Computed values

We ran CHGNet 0.3.0 (machine-learned potential) on AuAg2 [C2/m] (-2.25% biaxial strain in the (001) plane, other dimensions held) (remark: without LO-TO splitting) and found that its ω_max(Γ) is 166 cm^-1.

We ran HSE06 on tetragonal Cr₂Mn₃Al [P4/mmm] (under biaxial strain of +1.5% in the (001) plane) and found that its V/N is 11.3 Å³ per atom.

When rhombohedral BaCrF₆ [R3̄m] (external pressure of 8 GPa) is calculated with r2SCAN (remark: without LO-TO splitting), the ω_max(Γ) is 660 cm^-1.

In experiments on BeO (P63mc), the band gap is 10.6 eV. When BeO [I4/m] is calculated with LDA (VWN), the calculated Eg (direct) is 6.444 eV.

When tetragonal Al₆MoWCo₄ [I4/mmm] is calculated with AM05, the DOS within ~0.4 eV of EF is 0.664 states/eV per atom and the largest atomic spin magnetic moment is 0.001 μ_B.

We ran r2SCAN on tetragonal BaInGa₃ [I4̄m2] (under biaxial strain of +2% in the (001) plane) and found that its strain along the (001) plane normal is -1.554 %.

We ran HISS on MgHg3ZnTe5 [R3m] (-2.4% uniaxial strain along [11-20]) and found that its calculated energy gap is 0.78 eV.

We ran LDA+SOC on monoclinic Na₂AcYS₄ [P2/m] (remark: doubtful: it includes the strain energy of another functional's geometry) and found that its formation energy per atom is -1.90 eV atom⁻¹.

When tetragonal BaPb₂SrO₄ [P4/mmm] is calculated with PBEsol, the incompressibility is 92 GPa.

We ran r2SCAN on chalcopyrite CuTlTe₂ (under biaxial strain of -1.5% in the (001) plane) (remark: without LO-TO splitting) and found that its ω_max(Γ) is 174 cm^-1.

We ran r2SCAN on tetragonal CoPt₂Sn [P4/mmm] (remark: not the ground state) and found that its V/N is 15.5 Å³ per atom.

We ran PET-MAD-S 1.6 (machine-learned potential) on tetragonal MgHgSi₂Sb₄ [I4̄] and found that its V/N is 30.2 Å³ per atom.

Experiment gives Cs (Im-3m) a volume of 110.45 Å³/atom (5 K, diffraction). When rhombohedral Cs [R3̄m] is calculated with r²SCAN+SOC, the V/N is 124.2 Å³ per atom.

We ran r²SCAN+D3(BJ)-ATM+SOC on tetragonal NaMgBiO₄ [I4̄] (external pressure of 20 GPa) and found that its V/N is 11.2 Å³ per atom.

We ran r2SCAN on trigonal SrPbSO₆ [P312] and found that its lowest zone-center optical phonon frequency (negative if imaginary) is 64.54 cm^-1, its ε∞ (isotropic average) is 3.893, its directionally averaged long-wavelength refractive index is 1.973 and its double refraction (ne − no) is -0.364.

We ran r2SCAN on CuZnAlSe3 [Cm] (remark: doubtful) and found that its directionally averaged hole effective mass (harmonic mean) is 0.889 m0.

In experiments on TiZn3 (Pm-3m), the volume is 15.20 Å³/atom (diffraction). When TiZn3 [P63/mmc] is calculated with r2SCAN, the V/N is 14.4 Å³ per atom.

We ran MACE-MPA-0 (machine-learned potential) on tetragonal SmCu₂Ge₂ [I4/mmm] (remark: not the ground state) and found that its lowest zone-center optical phonon frequency (negative if imaginary) is 30.61 cm^-1.

We ran SG4 on cubic MgAuCuGa [F4̄3m] and found that its formation energy per atom is -0.27 eV atom⁻¹.

When rhombohedral Lu₂In₂GaN₅ [R3̄m] is calculated with r2SCAN, the total (electronic + ionic) dielectric constant is 44.2.

We ran rev-vdW-DF2 on rhombohedral GaAlB₂N₄ [R3m] (under biaxial strain of -1% in the (0001) plane) and found that its calculated Eg (direct) is 3.576 eV.

When hexagonal Ta₂Hf₂MoP₅ [P6̄m2] is calculated with SCAN, the DOS within ~0.2 eV of EF is 0.564 states/eV per atom.

When CdZn2Se3 [P3m1] (at 1.5 GPa) is calculated with r2SCAN, the lowest zone-center optical phonon frequency (negative if imaginary) is 35.10 cm^-1.

We ran HISS on YbNi4Cd [F-43m] (-1% biaxial strain in the (111) plane) and found that its V/N is 13.9 Å³ per atom.

When tetragonal Fe₂CrCSn [P4/mmm] (uniaxial strain ∥ [001]: +3%, transverse dimensions constant) is calculated with HSE06, the calculated energy gap is 0.00 eV.

When NbNiGe [P63mc] is calculated with r2SCAN, the formation energy per atom is -0.44 eV atom⁻¹.

When monoclinic Rb₂InGaS₄ [P2/m] is calculated with r2SCAN (remark: doubtful), the directionally averaged hole effective mass (harmonic mean) is 0.872 m0.

When tetragonal Hf₂Ga [I4/mmm] is calculated with PBEsol, the mean ρ0 × λ over crystal directions is 15.51 10⁻¹⁶ Ω m², the ρλ figure of merit for basal-plane transport is 11.94 10⁻¹⁶ Ω m², the c-axis resistivity–mean free path product is 38.49 10⁻¹⁶ Ω m², the Poisson's ratio (Voigt–Reuss–Hill average) is 0.329, the isotropic aggregate VP is 3.915 km s⁻¹ and the transverse elastic wave velocity in the polycrystal is 1.975 km s⁻¹.

When trigonal Ga₂SbN₂As [P3m1] is calculated with SOGGA, the formation energy per atom is 0.18 eV atom⁻¹.

We ran PBEsol on rhombohedral PbSnSSe [R3m] and found that its arithmetic mean of the Voigt and Reuss shear moduli is 32.15 GPa, its Hill Young's modulus EH is 81.23 GPa, its elastic stiffness coefficient c11 is 97.74 GPa, its elastic stiffness coefficient c12 is 29.25 GPa, its elastic stiffness coefficient c13 is 44.57 GPa and its elastic stiffness coefficient c33 is 82.55 GPa.

When trigonal Sr₃Ag₂Mg₂P₄ [P3̄m1] is calculated with PBEsol, the lowest zone-center optical phonon frequency (negative if imaginary) is 57.06 cm^-1.

When Lu3Sc3TaO12 [R3] is calculated with HSE03, the energy of mixing ΔE_mix (reference states: Sc₆TaO₁₂ and Lu₆TaO₁₂, both in space group R3̄) is 13.32 meV atom⁻¹.